compound & space group & system & theory & remark & result & lab value \\
\hline
F4Ir & #43 & under 7.5 GPa & SCAN & - & largest spin moment on one atom 0.696 μB & - \\
trirutile NiO6Ta2 & - & - & PBE0 & - & largest spin moment on one atom 1.736 μB; median energy of the optical transitions 10.50 eV & ordered moment = 1.93 μB (for Ni, at 2 K, by neutron diffraction, on a powder) \\
F6Li2Mo & #149 & under biaxial strain of -1.5% in the (0001) plane & hybrid DFT (HSE06) & - & largest spin moment on one atom 1.724 μB & - \\
Fe2Pd2Pt3 & #12 & ferromagnetic alignment & WC & - & largest spin moment on one atom 3.011 μB & - \\
GdNbO4 & C2/c & +3% biaxial strain in the (001) plane & DFT (r2SCAN) & - & largest spin moment on one atom 6.940 μB; energy relative to the unstrained cell 8.132 meV/atom; mean in-plane stress, positive in tension 2.462 GPa & - \\
MnHg3Se4 & P-43m & spins alternating (001) planes & DFT (r2SCAN) & - & largest spin moment on one atom 4.349 μB; energy relative to the ferromagnetic start -10.59 meV per Mn atom & - \\
C4H12Br4FeP & #216 & under 1.5 GPa & DFT (r2SCAN) & - & largest spin moment on one atom 3.819 μB & - \\
Mg6O2RuS6 & #139 & - & PBEsol+SOC & - & largest spin moment on one atom 1.396 μB; largest orbital moment on one atom, in size 0.016 μB & - \\
CrNaSe2 & #164 & under 1.5 GPa & DFT (PBEsol) & - & largest spin moment on one atom 2.939 μB; magnetocrystalline anisotropy (positive for an easy axis) 0.006 meV/atom; magnetocrystalline anisotropy per volume (positive for an easy axis) 0.051 MJ/m³; orbital moment of the most magnetic element 0.005 μB & CrNaSe2 (R-3m) at ambient pressure: ordered moment = 2.3 μB (for Cr, neutron diffraction) \\
wolframite NiO4W & - & moments alternating up-down-up-down & HLE16 & - & largest spin moment on one atom 1.499 μB & NiO4W (P2/c): ordered moment = 2.25 μB (single crystal, for Ni, single-crystal neutron diffraction) \\
BaFeO8S2 & #164 & uniaxially strained by +1.5% along [0001] & hybrid DFT (HSE06) & - & largest spin moment on one atom 3.651 μB; energy relative to the unstrained cell 0.590 meV/atom; uniaxial stress, positive in tension 0.859 GPa & - \\
Ba2F6Ni & #139 & - & mBEEF & - & largest spin moment on one atom 1.779 μB & ordered moment = 1.9 μB (tetragonal, for Ni, 4.2 K) \\
CuWO3F2 & P21/m & at 4 GPa & hybrid DFT (HSE06) & - & largest spin moment on one atom 0.806 μB & - \\
Rb2CuNiCl6 & P-3m1 & -1% biaxial strain in the (0001) plane & DFT (r2SCAN) & - & largest spin moment on one atom 1.576 μB; energy relative to the unstrained cell 0.895 meV/atom; mean in-plane stress, positive in tension -0.519 GPa & - \\
FeLaO3 & #167 & moments alternating up-down-up-down & DFT (PBEsol) & doubtful & largest spin moment on one atom 3.354 μB; energy relative to the parallel start 287.7 meV per Fe atom & FeLaO3 (Pnma): ordered moment = 4.6 μB (for Fe) \\
ZnCoC4N4Se4 & I-4 & - & DFT-LDA & - & largest spin moment on one atom 2.416 μB & - \\
CoCrCu2O4 & #164 & uud state & AK13 & - & largest spin moment on one atom 2.946 μB & - \\
BrNdS & #129 & - & revM06 & - & largest spin moment on one atom 3.206 μB & - \\
AuP2U & #139 & - & DFT-LDA & doubtful & largest spin moment on one atom 0.000 μB & - \\
CrPt3 & #194 & ferromagnetic alignment & OFR2 & - & largest spin moment on one atom 2.809 μB & CrPt3 (Pm-3m): ordered moment = 2.22 μB (for Cr, 300 K, ordered alloy) \\
NiO & #166 & uniaxially strained by +0.75% along [1-100] & DFT (r2SCAN) & - & largest spin moment on one atom 1.558 μB; energy relative to the unstrained cell 0.335 meV/atom; uniaxial stress, positive in tension 1.820 GPa & unstrained NiO (rhombohedral, R-3m): ordered moment = 2 μB (for Ni, neutron diffraction) \\
KO3Ru & #14 & +1% (001) biaxial strain, out-of-plane dimension fixed & optPBE-vdW & - & largest spin moment on one atom 0.611 μB & - \\
AuCr2Se4 & #227 & ↑↑↓↓ spin order & MVS & - & largest spin moment on one atom 3.042 μB & - \\
EuI2 & Pnma & - & PBEsol+U & - & largest spin moment on one atom 6.756 μB & - \\
HfVSn2S8 & P3m1 & spins alternating (0001) planes & HSE06+D3(BJ) & - & largest spin moment on one atom 1.145 μB; energy relative to the ferromagnetic start -0.01 meV per V atom & - \\
DyLi3 & #225 & with the lattice vectors of Mg3Dy & DFT-LDA & - & largest spin moment on one atom 4.575 μB & - \\
Mg4VO5 & I4/m & spins parallel & hybrid DFT (HSE06) & - & largest spin moment on one atom 2.629 μB & - \\
Br3Cl3Fr2Ni2 & #166 & - & hybrid DFT (HSE06) & - & largest spin moment on one atom 1.745 μB & - \\
OsP6O12 & R-3 & - & HSE06+D3(BJ) & - & largest spin moment on one atom 2.236 μB & - \\
F6RaV & #166 & - & LAK & - & largest spin moment on one atom 0.958 μB & - \\
CrMg2N4Ta & #10 & - & DFT (r2SCAN) & - & largest spin moment on one atom 2.685 μB & - \\
CoIr3 & #12 & ferromagnetic alignment & DFT (PBEsol) & - & largest spin moment on one atom 1.116 μB; density of states within about 0.4 eV of the Fermi level 1.136 states/eV per atom; spin polarisation near the Fermi level -6.65 % & - \\